Computed values

Calculations on tetragonal Gd2Ni2O5 [P4/mmm, no. 123] with r2SCAN+U yield a maximum on-site magnetic moment of 6.96 μB, a volume magnetization μ0M of 0.00 T and an energy gain of the FM state over the most stable alternative spin configuration of -92 meV per magnetic atom. Measurements on MnFeP (Pnma) find an ordered moment of 2.6 μB (for Mn). With r²SCAN, we obtain for orthorhombic MnFeP [Pnma] a maximum on-site magnetic moment of 3.33 μB, a volume magnetization μ0M of 1.34 T, a Fermi-level spin polarization magnitude of 15 % and an energy gain of the FM state over the most stable alternative spin configuration of 15 meV per magnetic atom. With r²SCAN, we obtain for LaFeSi2 [Cmcm] a maximum on-site magnetic moment of 2.30 μB, a volume magnetization μ0M of 0.00 T, a Fermi-level spin polarization magnitude of 0.00 % and an energy gain of the FM state over the most stable alternative spin configuration of -23 meV per magnetic atom. Calculations on cubic Th2C [Fd-3m, no. 227] with r²SCAN (remark: the magnetic order is undecided) yield a maximum on-site magnetic moment of 0.06 μB, a volume magnetization μ0M of 0.09 T and a Fermi-level spin polarization magnitude of 21 %. Calculations on Na4NiO4 [P-1] with r2SCAN+U yield a maximum on-site magnetic moment of 1.24 μB, a volume magnetization μ0M of 0.00 T and an energy gain of the FM state over the most stable alternative spin configuration of -7 meV per magnetic atom. Calculations on triclinic TlPdF6 [P-1, no. 2] with r2SCAN+rVV10 yield a maximum on-site magnetic moment of 0.60 μB, a volume magnetization μ0M of 0.00 T and an energy gain of the FM state over the most stable alternative spin configuration of -3 meV per magnetic atom. Calculations on triclinic Fe13Pb2 [P-1, no. 2] with r²SCAN yield a maximum on-site magnetic moment of 2.91 μB, a volume magnetization μ0M of 2.02 T, a Fermi-level spin polarization magnitude of 46 % and an energy gain of the FM state over the most stable alternative spin configuration of 72 meV per magnetic atom. With r2SCAN+U, we obtain for orthorhombic FeAlTiO5 [Cmc21, no. 36] a maximum on-site magnetic moment of 3.88 μB, a volume magnetization μ0M of 0.00 T and an energy gain of the FM state over the most stable alternative spin configuration of -95 meV per magnetic atom.